Benchmark for PrBS3 (Pna21)

### Volume
| source | value | notes |
|---|---|---|
| PBE | 21 Å³/atom | calculated |
| r²SCAN | 20.82 Å³/atom | calculated |
| expt. | 20.15 Å³/atom | 295 K, diffraction |
| expt. | 20.19 Å³/atom | 298 K, diffraction |